DFT results

CsK3Br4 in Im-3m, No. 229; HSEsol; calculated maximum bandgap in the neighbourhood of the Fermi energy: 4.859 eV; calculated gap between the highest occupied and lowest unoccupied levels: 4.859 eV
Pb2SSe in Pmm2, No. 25, neutral sulfur-on-selenium antisite, cell size N_atoms = 32; HSE06@PBE; calculated maximum bandgap in the neighbourhood of the Fermi energy: 0.597 eV; calculated gap between the highest occupied and lowest unoccupied levels: 0.597 eV; vs measured: undoped PbS0.5Se0.5 (alloy, Fm-3m): band gap = 0.33 eV (300 K)
MoTe4Br in P-1, No. 2; vdW-DF2; calculated maximum bandgap in the neighbourhood of the Fermi energy: 0.833 eV; calculated gap between the highest occupied and lowest unoccupied levels: 0.833 eV
magnesia, fluorine at the oxygen position, 6.25% F substitution; HSE06 (remark: doubtful: the moment doesn't fit the electron count, so bands are partly filled on this k-mesh); calculated maximum bandgap in the neighbourhood of the Fermi energy: 5.555 eV; calculated gap between the highest occupied and lowest unoccupied levels: 0.000 eV; total magnetization of the cell: 0.750 Bohr magnetons; maximum local spin moment: 0.018 Bohr magnetons; vs measured: undoped MgO (rock-salt, Fm-3m): band gap = 7.8 eV (approximate)
LuScSi2O7 in C2, No. 5; PBEsol0; calculated maximum bandgap in the neighbourhood of the Fermi energy: 7.339 eV; calculated gap between the highest occupied and lowest unoccupied levels: 7.339 eV
Ge3Si3N8 in R-3m, No. 166, neutral silicon-on-germanium antisite (4-fold site), cell size N_atoms = 28; HSE06@PBE; calculated maximum bandgap in the neighbourhood of the Fermi energy: 3.653 eV; calculated gap between the highest occupied and lowest unoccupied levels: 3.653 eV
Mg6ZnO7 in C2/m, neutral Mg vacancy (site 2 of 3), 42-atom cell; HSE06; calculated maximum bandgap in the neighbourhood of the Fermi energy: 4.924 eV; calculated gap between the highest occupied and lowest unoccupied levels: 0.000 eV; total magnetization of the cell: 2 Bohr magnetons; maximum local spin moment: 0.374 Bohr magnetons
CuPt-type InGaP2, tin at the indium position, 1 in every 7 substituted; PBE; calculated maximum bandgap in the neighbourhood of the Fermi energy: 0.791 eV; calculated gap between the highest occupied and lowest unoccupied levels: 0.000 eV; vs measured: undoped InGaP2 (CuPt-ordered, R3m): band gap = 1.8 eV (298 K, approximate, spontaneously ordered sample)
SnGeSe4 in I-4, No. 82, aluminum at the tin position, 20% Al substitution; mBJ; calculated maximum bandgap in the neighbourhood of the Fermi energy: 1.798 eV; calculated gap between the highest occupied and lowest unoccupied levels: 0.000 eV
B2CS in R3m, neutral H interstitial, 28-atom cell; PBEsol; calculated maximum bandgap in the neighbourhood of the Fermi energy: 0.821 eV; calculated gap between the highest occupied and lowest unoccupied levels: 0.000 eV
HgZnS2 in Cm, No. 8, neutral zinc-site vacancy, +0.5% biaxial strain in the (10-10) plane of the ordered structure, 32-atom supercell; PBEsol; calculated maximum bandgap in the neighbourhood of the Fermi energy: 0.609 eV; calculated gap between the highest occupied and lowest unoccupied levels: 0.000 eV
ZrSSe in P3m1, No. 156, neutral sulfur-on-selenium antisite, cell size N_atoms = 27; HSE06@PBE; calculated maximum bandgap in the neighbourhood of the Fermi energy: 1.576 eV; calculated gap between the highest occupied and lowest unoccupied levels: 1.576 eV; vs measured: ZrSSe (P-3m1): band gap = 1.46 eV (single crystal, n-type, approximate)
zinc metasilicate in Cm, No. 8, neutral zinc-site vacancy (4-fold site), cell size N_atoms = 40; HSE06@PBE (remark: doubtful: the cells may differ in a second way, such as a distortion that only some of them made, so their differences needn't come from the stated change); calculated maximum bandgap in the neighbourhood of the Fermi energy: 3.350 eV; calculated gap between the highest occupied and lowest unoccupied levels: 3.350 eV
antimony triiodide in P-31m, No. 162, neutral iodine-site vacancy, cell size N_atoms = 24; PBE+D3(BJ); calculated maximum bandgap in the neighbourhood of the Fermi energy: 0.646 eV; calculated gap between the highest occupied and lowest unoccupied levels: 0.044 eV; vs measured: undoped SbI3 (R-3): band gap = 2.3 eV
defect chalcopyrite HgGa2Se4 in I-4, Bi substituting for Se, 5% Bi; HSE06+D3(BJ)-ATM; calculated maximum bandgap in the neighbourhood of the Fermi energy: 0.782 eV; calculated gap between the highest occupied and lowest unoccupied levels: 0.782 eV; total magnetization of the cell: 1 Bohr magnetons; maximum local spin moment: 0.200 Bohr magnetons; vs measured: undoped HgGa2Se4 (I-4): band gap = 1.95 eV (single crystal, photoelectric measurements)
MgInAlO4 in R3m, No. 160, neutral oxygen-site vacancy (next to 3 Al), cell size N_atoms = 28; HSE06@PBE; calculated maximum bandgap in the neighbourhood of the Fermi energy: 2.067 eV; calculated gap between the highest occupied and lowest unoccupied levels: 1.787 eV
Sb2SeTe2, sheet; r2SCAN; calculated maximum bandgap in the neighbourhood of the Fermi energy: 1.103 eV; calculated gap between the highest occupied and lowest unoccupied levels: 1.103 eV
CaMgH4 in P21/m; PBE0@PBE; calculated maximum bandgap in the neighbourhood of the Fermi energy: 4.104 eV; calculated gap between the highest occupied and lowest unoccupied levels: 4.104 eV
As2Sb2SeTe5 in Cm; HSE06@PBE; calculated maximum bandgap in the neighbourhood of the Fermi energy: 0.635 eV; calculated gap between the highest occupied and lowest unoccupied levels: 0.635 eV
LuInTa2O8 in P2, No. 3, scandium at the lutetium position, 1 in every 4 substituted; HSE06+D3(BJ); calculated maximum bandgap in the neighbourhood of the Fermi energy: 5.337 eV; calculated gap between the highest occupied and lowest unoccupied levels: 5.337 eV
HfZrSi2O8 in I-4m2, No. 119; PBEsol; calculated maximum bandgap in the neighbourhood of the Fermi energy: 4.775 eV; calculated gap between the highest occupied and lowest unoccupied levels: 4.775 eV
C3Si2 in R3m, No. 160; HSEsol; calculated maximum bandgap in the neighbourhood of the Fermi energy: 1.048 eV; calculated gap between the highest occupied and lowest unoccupied levels: 1.048 eV
zinc silicate in I-42d, No. 122, neutral zinc-site vacancy, cell size N_atoms = 28; PBE; calculated maximum bandgap in the neighbourhood of the Fermi energy: 2.839 eV; calculated gap between the highest occupied and lowest unoccupied levels: 0.000 eV; vs measured: undoped Zn2SiO4 (willemite, R-3): band gap = 5.4 eV
SnSi4C5 in P3m1, No. 156, neutral silicon-on-tin antisite, cell size N_atoms = 40; PBE; calculated maximum bandgap in the neighbourhood of the Fermi energy: 1.028 eV; calculated gap between the highest occupied and lowest unoccupied levels: 1.028 eV
Cd2SeTe in R3m, No. 160, phosphorus at the tellurium position, 25% P substitution; r2SCAN+D4; calculated maximum bandgap in the neighbourhood of the Fermi energy: 0.722 eV; calculated gap between the highest occupied and lowest unoccupied levels: 0.000 eV
HfSnS4 in P2_1, No. 4, antimony at the sulfur position (site 4 of 4), 1 in every 16 substituted; PBEsol; calculated maximum bandgap in the neighbourhood of the Fermi energy: 0.236 eV; calculated gap between the highest occupied and lowest unoccupied levels: 0.000 eV
Sc2In3AlN6 in P3m1, No. 156, titanium at the scandium position (site 1 of 2), 1 in every 6 substituted; PBEsol; calculated maximum bandgap in the neighbourhood of the Fermi energy: 0.729 eV; calculated gap between the highest occupied and lowest unoccupied levels: 0.000 eV
InAlGa2O6 in R3, No. 146; vdW-DF-cx; calculated maximum bandgap in the neighbourhood of the Fermi energy: 2.415 eV; calculated gap between the highest occupied and lowest unoccupied levels: 2.415 eV
Hf3ZrO8 in Amm2, No. 38, neutral oxygen-site vacancy (site 3 of 6), cell size N_atoms = 24; HSE06@PBE; calculated maximum bandgap in the neighbourhood of the Fermi energy: 3.647 eV; calculated gap between the highest occupied and lowest unoccupied levels: 2.176 eV
MgCd2S3 in P6_3mc, No. 186; PBEsol; calculated maximum bandgap in the neighbourhood of the Fermi energy: 1.694 eV; calculated gap between the highest occupied and lowest unoccupied levels: 1.694 eV
tetragonal thallium indium diselenide, zinc at the thallium position, 25% Zn substitution; r2SCAN; calculated maximum bandgap in the neighbourhood of the Fermi energy: 1.255 eV; calculated gap between the highest occupied and lowest unoccupied levels: 0.000 eV; vs measured: undoped TlInSe2 (I4/mcm): band gap = 1.2 eV (indirect)
HfSiC2 in P3m1; HSE06; calculated maximum bandgap in the neighbourhood of the Fermi energy: 1.596 eV; calculated gap between the highest occupied and lowest unoccupied levels: 1.596 eV